Calculated properties

Compound & Space group & Case & Functional & Remark & Result & experiment \\
\hline
SnK$_2$H$_6$ (211) & Fm$\bar{3}$m, cubic & - & r2SCAN meta-GGA & - & surface energy 0.08 J/m² & - \\
cubic SrTiO3 & Pm-3m & - & r2SCAN meta-GGA & - & density 5.11 g/cm³; energy above competing phases -46 meV/atom; cohesive energy 6.45 eV/atom & density = 5.12 g/cm³ (perovskite, from unit-cell volume) \\
YOBr (yttrium oxybromide) & P4/nmm, tetragonal & temperature: 300 & HSE06+D3 & - & lattice thermal conductivity in its best direction at 300 K by the Boltzmann equation in HSE06 8.41 W/(m K); mean lattice thermal conductivity with one isotope of each element at 300 K by the Boltzmann equation in HSE06 6.14 W/(m K); share of the heat-carrying phonons' scattering that is by four-phonon collisions at 300 K by the Boltzmann equation in HSE06 10.5 %; free path beyond which half of the heat is carried at 300 K by the Boltzmann equation in HSE06 9.0 nm; lattice thermal conductivity along a at 300 K by the Boltzmann equation in HSE06 8.41 W/(m K); lattice thermal conductivity along b at 300 K by the Boltzmann equation in HSE06 8.41 W/(m K) & - \\
Mg$_7$SiN$_6$ & Ibam, orthorhombic & - & Boltzmann equation in r2SCAN & - & share of the lattice thermal conductivity that is tunnelling between modes at 300 K by the Boltzmann equation in r2SCAN 10.67 %; ratio of the best direction's lattice thermal conductivity to the worst's at 300 K by the Boltzmann equation in r2SCAN 1.22; lattice thermal conductivity in its worst direction at 300 K by the Boltzmann equation in r2SCAN 7.33 W/(m K); mean width of the phonons, as a share of their frequency, at 300 K by the Boltzmann equation in r2SCAN 1.89 %; mean lattice thermal conductivity in r2SCAN at 300 K 8.4 W/(m K) & - \\
Ga$_2$BeO$_4$ & P2$_1$/m, monoclinic & - & r2SCAN meta-GGA & - & density 4.49 g/cm³; cohesive energy 5.26 eV/atom & - \\
pyrite-type ruthenium disulphide (201) & Pa$\bar{3}$, cubic & - & r2SCAN meta-GGA & - & surface energy 1.65 J/m² & - \\
PrB2C2 & P4/mbm & (001) surface, another cut & r2SCAN meta-GGA & - & surface energy 1.77 J/m² & - \\
NbSnAlO$_6$ & P4$_2$nm, tetragonal & gap: HSE06, wavelength: 193, period: 100, width: 30, height: 150 & Meep, on r2SCAN with the gap of HSE06 & - & wire-grid extinction ratio at 193 nm 26.1 dB; wire-grid transmittance at 193 nm 28 % & - \\
Ag$_3$Rb$_{11}$O$_5$ & C2/m, monoclinic & - & r2SCAN+rVV10 & - & bulk modulus 27 GPa & - \\
KBa4Bi3O & I4/mcm & - & r2SCAN meta-GGA & - & bulk modulus 25 GPa & - \\
K8Sr4Hg4BiSb3As4 & Pm & - & HSE06 with spin-orbit coupling & - & overall share of the conduction edge's spins on one axis in HSE06 99 %; overall share of the valence edge's spins on one axis in HSE06 90 % & - \\
Tm7S9 & R-3 & - & r2SCAN meta-GGA & 4f levels left out & calculated band gap 0.00 eV & - \\
Zr$_3$PbCa$_2$O$_9$ & Pnma, orthorhombic & - & HSE06 hybrid DFT & - & calculated band gap 4.40 eV & - \\
ZnNiPtO4 & Imma & temperature: 300, grain: 50 & Boltzmann equation in PET-OMat, on a structure that the potential relaxed and DFT didn't & - & mean lattice thermal conductivity in grains of 50 nm at 300 K by the Boltzmann equation in a learned potential 8.33 W/(m K) & - \\
ZnCu$_2$Ge & Fm$\bar{3}$m, cubic & - & r2SCAN meta-GGA & - & volume 13.4 Å³ per atom & - \\
HgWS2 & P-6m2 & - & r2SCAN+rVV10 & - & density 9.33 g/cm³; energy above competing phases 17 meV/atom; cohesive energy 4.49 eV/atom & - \\
CaSc3O4 & R-3m & - & r2SCAN meta-GGA & - & shear modulus 110 GPa; Young's modulus 271 GPa & - \\
Sc6WO12 & R-3 & - & r2SCAN meta-GGA & - & volume 14.7 Å³ per atom & - \\
CuMnO2 & C2/m & - & r2SCAN+U & - & volume 11.6 Å³ per atom & volume = 11.38 Å³/atom (diffraction) \\
MgSiN$_2$ (magnesium silicon nitride) & P4$_1$2$_1$2, tetragonal & - & DD-RSH-CAM & - & calculated band gap 5.91 eV & MgSiN2 (Pna21): band gap = 5.6 eV (X-ray emission and absorption) \\
Cs2NiGeO4 & Pca21 & - & r2SCAN+U & - & energy of formation -1.70 eV per atom & - \\
Ba$_3$TeO$_6$ (barium orthotellurate) & I4/m, tetragonal & - & an optimally tuned hybrid (PBE-based) & - & tuned share of exact exchange at short range 24.8 %; spread of the Wannier function that it's tuned on 1.67 Å² & - \\
Ba9Pb16Zr8O25Se2S14 & I4/mmm & - & r2SCAN meta-GGA & - & energy of formation -2.30 eV per atom & - \\
AlV3O6F2 & Pmm2 & - & HSE06 hybrid DFT & the magnetic order is undecided & largest atomic moment 1.48 μB; magnetisation 0.38 T; lead of parallel spins over the best other order 0.0 meV per magnetic atom & - \\
Al$_4$La$_4$Ge$_6$Si$_{12}$O$_{13}$ & Immm, orthorhombic & - & r2SCAN meta-GGA & - & bulk modulus 118 GPa & - \\
antiperovskite Mn3NiN & Pm-3m & - & r2SCAN meta-GGA & - & shear modulus 85 GPa; Young's modulus 212 GPa & - \\
Th$_4$TiGe$_4$MoN$_{14}$ & P1, triclinic & - & HSE06 hybrid DFT & - & calculated least direct gap 3.63 eV; calculated band gap with spin-orbit coupling 3.53 eV; density 7.62 g/cm³; energy above competing phases 21 meV/atom & - \\
Sr5Cu2O8 & I4/mmm & - & AMSET without the carriers' screening of phonons (r2SCAN's bands fitted to HSE06's, with spin-orbit coupling) & - & mobility of holes at 600 K by AMSET 2 cm²/(V s); peak power factor with holes at 600 K by AMSET 2.7 μW/(cm K²); Seebeck coefficient with 10¹⁹ holes per cm³ at 600 K by AMSET 449 μV/K; peak figure of merit with holes at 600 K for an assumed lattice 0.15; mobility of holes at 600 K by AMSET along the second-best axis 3 cm²/(V s); rate at which polar phonons scatter holes in the pure crystal at 600 K 551.1 per ps & - \\
BiNOF6 & P-1 & - & r2SCAN+rVV10 & - & net moment 0.00 μB per atom & - \\
Hf$_3$Al$_8$N$_{12}$ & P31m, trigonal & - & r2SCAN meta-GGA & - & shear modulus 96 GPa; Young's modulus 245 GPa & - \\
SiSF$_8$ & R3m, rhombohedral & - & rev-vdW-DF2 & - & net moment 0.00 μB per atom & - \\
Ba5Ga6O14 & Cmc21 & - & r2SCAN meta-GGA & - & free path beyond which half of the heat is carried at 300 K by the Boltzmann equation in r2SCAN 30.0 nm; share of the heat-carrying phonons' scattering that is by four-phonon collisions at 300 K by the Boltzmann equation in r2SCAN 7.2 % & - \\